Computed values

r2SCAN meta-GGA run on TlAg4CuSe3 in C2/m finished: mean atomic volume = 21.4 A^3/atom
r2SCAN meta-GGA run on Cs4Pb2Sn7 in Imm2 finished: mean atomic volume = 46.6 A^3/atom
r2SCAN0 run on SrSiF6 in R-3m finished: mean atomic volume = 11.4 A^3/atom
r2SCAN+rVV10 run on BaICl in P4/nmm finished: mean atomic volume = 35.1 A^3/atom
r2SCAN meta-GGA run on Ca2CoRu3Si4 in P-4m2 finished: mean atomic volume = 16.4 A^3/atom
DFT (PBE) run on LiLuPtSn in F-43m finished: mean atomic volume = 18.4 A^3/atom
r2SCAN+rVV10 run on CsMn2CuSb2 in I4mm finished: mean atomic volume = 26.1 A^3/atom
r2SCAN meta-GGA run on LaAuAs2 in P21/m finished: mean atomic volume = 22.9 A^3/atom
HSE06 hybrid DFT run on CaY2ThO6 in P-3m1 finished: mean atomic volume = 14.1 A^3/atom
HSE06 hybrid DFT run on Li2Hf3O7 in P-1 finished: mean atomic volume = 12.8 A^3/atom
DFT (PBE) run on BaB3C3 clathrate finished: mean atomic volume = 8.9 A^3/atom
r2SCAN meta-GGA run on CoNiAl6 in Pmc21 finished: mean atomic volume = 14.2 A^3/atom
r2SCAN meta-GGA run on SrAs3 in C2/m finished: mean atomic volume = 25.5 A^3/atom
r2SCAN+D4 run on BiOF in P31m finished: mean atomic volume = 15.0 A^3/atom [experimental value: BiOF (P4/nmm): volume 14.57 Å³/atom (diffraction)]
r2SCAN meta-GGA run on Ag4Ta3SbO12 in R-3 finished: mean atomic volume = 12.1 A^3/atom
r2SCAN+rVV10 run on TaSi2 in Cmcm finished: mean atomic volume = 14.8 A^3/atom [experimental value: TaSi2 (P6422): volume 14.47 Å³/atom (diffraction)]
r2SCAN meta-GGA run on YMn6AlGe5 in P-6m2 finished: mean atomic volume = 15.2 A^3/atom
r2SCAN+U run on SrNiO2 in Fd-3m finished: mean atomic volume = 12.5 A^3/atom [experimental value: SrNiO2 (Cmcm): volume 14.34 Å³/atom (diffraction)]
DFT (PBE) run on BaPb in P212121 finished: mean atomic volume = 41.3 A^3/atom
r2SCAN+U run on Na3VO4 in Pmn21, no spin finished: mean atomic volume = 14.7 A^3/atom
r2SCAN meta-GGA run on BaMg2(BO3)2 in Fddd finished: mean atomic volume = 13.7 A^3/atom
r2SCAN meta-GGA run on RaTiO3 in C2221 finished: mean atomic volume = 14.4 A^3/atom
r2SCAN+U run on BaNi2F6 in Fm-3m finished: mean atomic volume = 14.3 A^3/atom
r2SCAN meta-GGA run on KZnAs in P63/mmc finished: mean atomic volume = 26.2 A^3/atom [experimental value: volume 26.43 Å³/atom (diffraction)]
r2SCAN meta-GGA run on Nb4O5 in Cmmm, no spin finished: mean atomic volume = 12.3 A^3/atom [experimental value: Nb4O5 (P42/nmc): volume 11.83 Å³/atom (diffraction)]
r2SCAN+U+rVV10 run on Rb2CoPdCl6 in P-3m1 finished: mean atomic volume = 24.4 A^3/atom
r2SCAN meta-GGA run on Ca2Pt2In in Immm finished: mean atomic volume = 22.6 A^3/atom
r2SCAN+U run on Ba2CrRuO6 in R-3m finished: mean atomic volume = 13.3 A^3/atom
r2SCAN+U run on TlFeO2 in R-3c finished: mean atomic volume = 16.1 A^3/atom
DFT (PBE) run on K4MnAsCl3 in P4/nmm finished: mean atomic volume = 30.0 A^3/atom
r2SCAN meta-GGA run on double perovskite Ba2EuNbO6 in I4/m finished: mean atomic volume = 15.4 A^3/atom
r2SCAN meta-GGA run on UCu2As2 in P-3m1 finished: mean atomic volume = 18.8 A^3/atom